{"formula": "AgAl", "sg": "P-6m2", "xc": "DFT (PBE)", "unit-cell parameter a [Å]": 2.978, "c [Å]": 4.408, "density ρ [g/cc]": 6.614, "avg. NN distance rNN [Å]": 2.795, "shortest center-to-vertex distance in the Ag coordination polyhedron [Å]": 2.795, "longest Ag bond length in the first coordination shell [Å]": 2.978}
{"formula": "TiTaNbN3", "sg": "Imm2", "case": "+3.6% biaxial strain in the (010) plane", "xc": "DFT-LDA", "theoretical energy band gap [eV]": 0.0}
{"formula": "CdSnS2", "sg": "R3m", "case": "-0.75% uniaxial strain along [1-100]", "xc": "PBE+D3(BJ)", "conduction-band effective mass [m0]": 0.54}
{"formula": "GaAl2N3", "sg": "Cm", "case": "Cm order with 44% unlike pairs", "xc": "PET-OMat-S (machine-learned potential)", "formation enthalpy [eV/atom]": -1.1}
{"formula": "Be2RuPt", "sg": "P4/mmm", "case": "+1.2% shear strain between [100] and [001]", "xc": "PET-OMAD-S (machine-learned potential)", "remark": "without LO-TO splitting", "highest phonon wavenumber at q = 0 (without LO–TO splitting) [cm⁻¹]": 501}
{"formula": "CrPS4", "sg": "C2/m", "case": "-0.75% biaxial strain in the (001) plane", "xc": "DFT-LDA", "conduction-band effective mass [m0]": 1.34}
{"formula": "ZrIn3N4", "sg": "Pm-3m", "xc": "DFT (PBEsol)", "remark": "without LO-TO splitting", "highest phonon wavenumber at q = 0 (without LO–TO splitting) [cm⁻¹]": 460}
{"formula": "lithium niobite (LiNbO2)", "case": "+1% biaxial strain in the (11-20) plane", "xc": "DFT (PBEsol)", "minimum optical phonon frequency ω_min at the Γ point (imaginary modes negative) [cm⁻¹]": 64.41, "⟨ε∞⟩": 8.526, "direction-averaged n(0)": 2.920}
{"formula": "CdHgIn2Al2O8", "sg": "Pm", "case": "-2.4% biaxial strain in the (001) plane", "xc": "DFT (PBE)", "atomic volume [Å3/atom]": 12}
{"formula": "ordered Ta0.4Nb0.6As", "sg": "R-3m", "xc": "PET-OMAD-S (machine-learned potential)", "minimum optical phonon frequency ω_min at the Γ point (imaginary modes negative) [cm⁻¹]": -42.43}
{"formula": "kesterite-type Cu2ZnSnSe4", "case": "+1% biaxial strain in the (100) plane", "expt.": "unstrained Cu2ZnSnSe4 (I-42m): volume 22.93 Å³/atom (diffraction)", "xc": "SevenNet-0 (machine-learned potential)", "atomic volume [Å3/atom]": 24}
{"formula": "MgPt3N3F3", "sg": "Pm", "case": "-3% biaxial strain in the (001) plane", "xc": "PET-MAD-S 1.6 (machine-learned potential)", "E_strain [meV per atom]": 28.66, "avg. in-plane stress (+ = tension) [GPa]": -10.72}
{"formula": "ordered Sc0.6In0.4N", "sg": "R-3m", "case": "-3.6% uniaxial strain along [0001], other dimensions held", "xc": "DFT (PBEsol)", "theoretical energy band gap [eV]": 1.2}
{"formula": "ordered Sc0.5Ga0.5N", "sg": "R-3m", "case": "+1% biaxial strain in the (0001) plane", "xc": "DFT (PBEsol)", "atomic volume [Å3/atom]": 10}
{"formula": "NiPt", "sg": "P2", "expt.": "Ni0.5Pt0.5 (alloy, Fm-3m): ordered moment 0.28 μB (for Ni, magnetic diffuse neutron scattering)", "xc": "LDA (VWN)", "density of states N(E) averaged over approximately EF ± 0.2 eV [states/eV per atom]": 1.687, "spin polarisation of the electronic states near the Fermi level [%]": -53.94, "maximum local spin moment [μB]": 0.794}
{"formula": "Pb2HfTiO6", "sg": "P4/mmm", "xc": "DFT (PBE)", "atomic volume [Å3/atom]": 14}
{"formula": "NbAs", "sg": "I4_1md", "xc": "DFT (PBE)", "minimum optical phonon frequency ω_min at the Γ point (imaginary modes negative) [cm⁻¹]": 144.6}
{"formula": "ordered Hf0.5Ti0.5N", "sg": "Pmmn", "xc": "PET-MAD-S 1.6 (machine-learned potential)", "atomic volume [Å3/atom]": 11}
{"formula": "WPN3", "sg": "Amm2", "xc": "TPSS", "theoretical energy band gap [eV]": 0.0}
{"formula": "AlBNAs", "sg": "P3m1", "xc": "DFT (PBEsol)", "conduction-band effective mass [m0]": 0.26}
{"formula": "TaMo7", "sg": "C2/m", "case": "at 4 GPa", "xc": "rev-vdW-DF2", "density of states N(E) averaged over approximately EF ± 0.2 eV [states/eV per atom]": 0.560}
{"formula": "HfZr5N6", "sg": "P2/m", "case": "-1.2% biaxial strain in the (001) plane", "xc": "DFT (PBEsol)", "density of states N(E) averaged over approximately EF ± 0.4 eV [states/eV per atom]": 0.306, "E_strain [meV per atom]": 5.324, "avg. in-plane stress (+ = tension) [GPa]": -6.064}
{"formula": "AuBiCl4", "sg": "Cmmm", "xc": "PET-MAD-S 1.6+D3(BJ) (machine-learned potential)", "remark": "without LO-TO splitting", "highest phonon wavenumber at q = 0 (without LO–TO splitting) [cm⁻¹]": 286}
{"formula": "Li2TaNbO6", "sg": "R-3", "case": "+1.5% uniaxial strain along [11-20]", "xc": "DFT (PBE)", "atomic volume [Å3/atom]": 11}